crystal  symmetry  system  functional  remark  theoretical band gap [eV]  lab value
CdHg5S5Se  #156  -  hybrid DFT (HSE06)  -  0.38  -
rhombohedral perovskite LaAlO3  -  +2.4% [1-100]/[11-20] shear strain  r2SCAN0  -  6.29  unstrained LaAlO3 (R-3c): band gap = 5.6 eV (single crystal, optical measurement)
SnAu2F8  #2  -  rev-vdW-DF2  -  1.42  -
WRu4  #87  -  PBEsol+DMFT  -  0.00  -
HfZr3Mo2Si4  #38  under biaxial strain of -1% in the (001) plane  DFT (PBEsol)  -  0.00  -
Cs2BaCd2S4  C2/m  -  ωB97X  -  7.31  -
β-tetrathiafulvalene (C6H4S4)  -  at 1 gigapascals  MGGAC  -  2.08  -
Mg2NiS4  #74  -  PBEsol+DMFT  -  0.00  -
C4H3Cl2NS  #14  -  HSE06+D3(BJ)  -  4.32  -
Fe4Pt3Pd  #47  -  PBEsol+DMFT  -  0.00  -
zinc-blende MgTe  -  -4.5% strain along the [111] axis, no transverse cell relaxation  revPBE0  -  4.00  unstrained MgTe (zincblende, F-43m): band gap = 3.4 eV (direct, low temperature)
C6H2Cl2N2O  #19  -  GW (G0W0@PBEsol)  -  4.33  -
ω-Mo  -  -  hybrid DFT (HSE06)  -  0.00  Mo (Im-3m): band gap = 0 eV (a metal, no gap)
La2YIn3S6  C2/m  -  DFT (r2SCAN)  -  1.58  -
SnZnSe2  #156  -  vdW-DF2  doubtful: the gap is so narrow that the bands may be crossed or inverted  0.12  -
AlSe2  #1  -  DD-r2SCANH  -  2.24  -
Ni2AgSn6  #12  under biaxial strain of +0.75% in the (001) plane  vdW-DF-cx  -  0.00  -
In2MnZnF6  #225  -  HSEsol  -  3.61  -
B2 NiMn  -  uniaxial strain ε = -1% along [001]  DFT (r2SCAN)  -  0.00  unstrained NiMn (L1_0, P4/mmm): band gap = 0 eV (a metal, no gap)
InB4P4Sb  #44  -  hybrid DFT (HSE06)  -  0.00  -
ZrSe2  #166  -  HSEsol  -  0.83  ZrSe2 (P-3m1): band gap = 1.18 eV
C2N2O6Se2  #15  keeping the C2N2O6S2 lattice  r2SCAN+D3(BJ)  -  3.46  -
Nb3GaN  Cmcm  +0.8% biaxial strain in the (001) plane  DFT (r2SCAN)  -  0.00  -
K2S3  #36  +2.4% strain along the [100] axis, no transverse cell relaxation  HSE12  -  2.76  -
Pb4Hg2Se3Te3  #8  at 1.5 gigapascals  EV93  -  0.00  -
Fr4K2ICl5  #164  at 2 gigapascals  hybrid DFT (HSE06)  -  4.49  -
Al3SbAs2  #164  -  LAK  -  0.00  -
MgPd2Zn  Fm-3m  -  hybrid DFT (HSE06)  -  0.00  -
Co6NiGe2Si2  #156  -  hybrid DFT (HSE06)  -  0.00  -
ZnPbO3  R32  R32 order with 71% unlike pairs  hybrid DFT (HSE06)  -  1.31  -
InGaTe2  I222  -  hybrid DFT (HSE06)  -  0.48  -
Pb3SnCd2Te6  #164  -  hybrid DFT (HSE06)  -  0.25  -